- ReSTe (F-43m, No. 216), (111) plane strained biaxially by +1%: PET-OMat-S (machine-learned potential) volume per atom 22.1 Å3/atom [observed: unstrained ReSTe (F-43m): volume 21.11 Å³/atom (296 K, diffraction)]
- NpSbS (P4/nmm, No. 129): PBEsol C13 25.50 GPa, C33 162.7 GPa, C44 51.53 GPa, highest spin magnetic moment among all atomic sites 3.409 μB, Poisson's ratio (Voigt–Reuss–Hill average) 0.228, speed of sound (longitudinal, polycrystalline) 4.021 km/s